Compound	Symmetry	expt.	Method	Volume per atom [Å3/atom]
La$_3$YN$_4$	Pm$\bar{3}$m, no. 221	-	MACE-MPA-0 (machine-learned potential)	17.8
Sb$_2$S$_3$	R$\bar{3}$m, no. 166	Sb2S3 (Pnma): volume = 24.25 Å³/atom (173 K, diffraction)	PBE+D3	24.5